crystal, symmetry, system, theory, remark, result, lab value
ordered Ga0.375Al0.625As, No. 156, -, r2SCAN meta-GGA, -, electron effective mass 0.14 electron masses, -
Pt2Al3, No. 164, under 16 GPa, r2SCAN meta-GGA, -, lattice constant a 4.091 Å; lattice constant c 5.075 Å; density 10.63 g/cm³; mean distance to the nearest neighbour 2.447 Å; shortest distance from Pt to its first shell of neighbours 2.432 Å; longest distance from Pt to its first shell of neighbours 2.903 Å, "Pt2Al3 (Ni2Al3 type, P-3m1) at ambient pressure: a = 4.208, c = 5.172 Å; Pt2Al3 (phase not stated) at ambient pressure: density = 9.862 g/cm³ (phase stable below 1794 K, X-ray)"
HfZrTi2O8, No. 25, under +1.5% shear between [001] and [010], HSE06 hybrid DFT, -, calculated smallest direct gap 3.748 eV, -
ordered In0.5Al0.5O, No. 194, -, MACE-MPA-0 (machine-learned potential), -, bulk modulus 135 GPa, -
Heusler ZrCo2Sn, No. 225, -, DFT (PBEsol), -, volume 14.9 Å³ per atom, volume = 15.13 Å³/atom (diffraction)
TiMo3Se4Te4, No. 156, -, PBE+D3(BJ), -, formation energy -0.54 eV per atom, -
In5GaN6, No. 156, -, DFT (PBEsol), -, volume 14.8 Å³ per atom, -
AgCuAl2, No. 160, -, EAM (force field), -, shear modulus (Hill average) 35.30 GPa; Young's modulus (Hill average) 95.65 GPa; elastic constant C11 166.3 GPa; elastic constant C12 88.57 GPa; elastic constant C13 78.46 GPa; elastic constant C33 165.6 GPa, -
Bi2RuFeO6, R3, -0.8% uniaxial strain along [0001], r2SCAN meta-GGA, -, lattice constant a 5.636 Å; lattice constant c 13.61 Å; density 8.929 g/cm³; mean distance to the nearest neighbour 2.080 Å; shortest distance from Fe to its first shell of neighbours 1.975 Å; longest distance from Fe to its first shell of neighbours 2.116 Å, -
ordered Ba0.75Sr0.25O, No. 221, -, optB88-vdW, -, hole mass (harmonic mean over directions) 0.949 m_e, -
ordered AlAs0.5P0.5, No. 115, under uniaxial strain of +1.5% in the [001] direction, PBE0@PBE, -, calculated smallest direct gap 2.794 eV, -
BAl6PAs6, No. 44, -, r2SCAN meta-GGA, -, electron effective mass 0.28 electron masses, -
V2WMoS8, P-6m2, +0.75% biaxial strain in the (0001) plane, RPBE, -, density of states within about 0.4 eV of the Fermi level 0.260 states/eV per atom; spin polarisation near the Fermi level -24.02 %; largest spin moment on one atom 0.739 μB, -
MnFeC2O6, R-3, +1.5% biaxial strain in the (0001) plane, DFT (PBE), -, lattice constant a 4.834 Å; lattice constant c 15.37 Å; density 3.698 g/cm³; mean distance to the nearest neighbour 1.480 Å; shortest distance from O to its first shell of neighbours 1.300 Å; longest distance from O to its first shell of neighbours 1.300 Å, -
Ru3Co6Ni5, No. 156, -, SevenNet-0 (machine-learned potential), without LO-TO splitting, highest zone-center phonon 316 cm⁻¹, -
AgAlSeS, No. 24, -, DFT-LDA, -, formation energy -0.73 eV per atom, -
ordered Mg0.5Zn0.5O, No. 115, "+1.5% biaxial strain parallel to (001), zero out-of-plane strain", HSE06@PBE, -, calculated band gap 3.48 eV, "Mg0.5Zn0.5O (alloy): band gap = 4.5 eV (film, metastable solid solution)"
Zr2Nb3N5, R-3m, at 3 GPa, r2SCAN meta-GGA, -, volume 11.1 Å³ per atom, -
ScCu2, I4/mmm, +1.6% biaxial strain in the (001) plane, r2SCAN meta-GGA, -, volume 15.1 Å³ per atom, -
SrCaTi2O6, I4mm, -, r2SCAN meta-GGA, -, electron effective mass 0.64 electron masses, -
Ag2AuSn, F-43m, -, DFT-LDA, -, volume 17.9 Å³ per atom, -
Pb4Zn2SeTe5, Pm, -2.4% biaxial strain in the (010) plane, DFT (PBE), doubtful, hole mass (harmonic mean over directions) 0.291 m_e, -
PbHgTe2, No. 156, -, PET-MAD-S 1.6 (machine-learned potential), -, volume 41.3 Å³ per atom, -
HfMoSe4, No. 164, -, optB88-vdW, -, calculated band gap 0.00 eV, -